When Ga2AlN3 [P3m1] is calculated with PBE+D3, the calculated width of the largest electronic gap close to E_F is 2.149 eV and the calculated gap between the highest occupied and lowest unoccupied levels is 2.149 eV. Measurements on Ga2AlN3 (alloy, P63mc) find a band gap of 4.09 eV (film, photoluminescence peak).